Calculated properties

## hcp Sc (P63/mmc)
GGA-PBEsol results
elastic modulus C13: 29.67 GPa
elastic modulus C33: 105.7 GPa
elastic modulus C44: 32.52 GPa
Poisson's ratio (Voigt–Reuss–Hill average): 0.250
vL (polycrystal): 5.717 km s⁻¹
transverse elastic wave velocity in the polycrystal: 3.301 km s⁻¹
experimental value: C13 29.4 GPa (single crystal), C33 107 GPa (single crystal), C44 27.7 GPa (hcp, single crystal, 298 K), Poisson's ratio 0.279 (α), longitudinal speed of sound 5.57 km/s, transverse speed of sound 3.07 km/s (polycrystal, transducer transit time)

## γ-KNO₃, P = 4 GPa
GGA-PBEsol results
a-axis length: 5.335 Å
c-axis lattice parameter: 7.694 Å
crystal density: 2.656 g/cm³
average nearest-neighbor distance ⟨dNN⟩: 1.542 Å
minimum first-shell coordination distance d_min of O: 1.257 Å
maximum distance from O to its first-shell neighbors: 1.257 Å
experimental value: KNO3 (Pnma) at ambient pressure: density 2.109 g/cm³ (specific gravity); KNO3 (R3m) at ambient pressure: a = 5.47, c = 8.992 Å (single crystal, 298 K, single-crystal X-ray diffraction)

## Hf₂N₂S (No. 164), P = 9 GPa
rev-vdW-DF2 results
calculated lowest direct bandgap: 2.017 eV

## cubic TaKO₃, -2% biaxial strain parallel to (001)
LAK results
E(ε) − E(0): 18.51 meV/atom
mean biaxial stress (tension positive): -11.28 GPa

## magnesium oxide MgO, +0.8% uniaxial deformation along [001]
GGA-PBEsol results
cell volume per atom: 9.4 A^3/atom
experimental value: unstrained MgO (Fm-3m): volume 9.34 Å³/atom (300 K, diffraction)

## MgGeN₂ (No. 166), +1.5% biaxial strain parallel to (0001)
GLLB-SC results
calculated lowest direct bandgap: 4.097 eV
experimental value: MgGeN2 (Pna21): band gap 4.28 eV (film, optical transmittance)

## beryllium tungsten oxide BeWO₄ (No. 216)
optB86b-vdW results
remark: doubtful
reciprocal of the direction-averaged inverse hole effective mass: 2.268 mₑ

## tin aluminum carbide SnAl₂C₂ (No. 164)
r²SCAN results
mean density of states in a window of roughly ±0.2 eV centred on EF: 0.227 states/eV per atom

## L12 Al₃Lu (No. 221)
r²SCAN results
mean density of states in a window of roughly ±0.2 eV centred on EF: 0.285 states/eV per atom
average electron speed at the Fermi level: 8.662 10⁵ m/s
free-carrier plasma energy averaged over all directions: 6.203 eV
mean ρ0 × λ over crystal directions: 13.44 10⁻¹⁶ Ω m²

## cesium gold selenide CsAu₃Se₂ (No. 164)
GGA-PBEsol results
remark: without LO-TO splitting
highest optical phonon frequency at Γ: 247 cm^-1

## B₃N₂P (No. 119)
GGA-PBEsol results
me*: 0.41 mₑ

## Mo-V compound MoV₂ (No. 227)
r²SCAN results
remark: without LO-TO splitting
highest optical phonon frequency at Γ: 444 cm^-1

## layered CoLiO₂ (No. 166)
DFT-LDA results
calculated E_gap: 0.91 eV

## BaCu2S2 (I4/mmm)
r²SCAN results
calculated E_gap: 0.75 eV
experimental value: BaCu2S2 (α, Pnma): band gap 2.3 eV

## galena (PbS) (No. 225), initial structure: rock salt
DFT-LDA results
formation energy per atom: -0.64 eV/atom
experimental value: formation enthalpy -100 kJ/mol (298 K)

## NbTi₂CN₂ (No. 107)
SevenNet-l3i5 (machine-learned potential) results
compression modulus: 265 GPa